First-principles data

r²SCAN gives Be$_3$B$_2$C (#62) a bulk modulus of 158 GPa.
r²SCAN+U+rVV10 gives UMn$_2$HgO$_6$ (#146) a bulk modulus of 122 GPa.
r²SCAN gives rutile-type ruthenium dioxide (no spin) a bulk modulus of 285 GPa. In the lab, RuO2 (P42/mnm) shows a bulk modulus of 270 GPa (single crystal, high-pressure single-crystal X-ray diffraction).
r²SCAN predicts that GaZn$_2$SbN$_4$ (#82) has a bulk modulus of 164 GPa.
r²SCAN+rVV10 gives Bi$_7$CoO$_{18}$B$_4$ (#1) a bulk modulus of 40 GPa.
r²SCAN predicts that V6SiN7 (R-3m) has a bulk modulus of 339 GPa.
r²SCAN predicts that Fe2SiO5 (I41/amd) has a bulk modulus of 193 GPa.
r²SCAN gives Mn$_2$AcP$_2$ (#139) a bulk modulus of 76 GPa.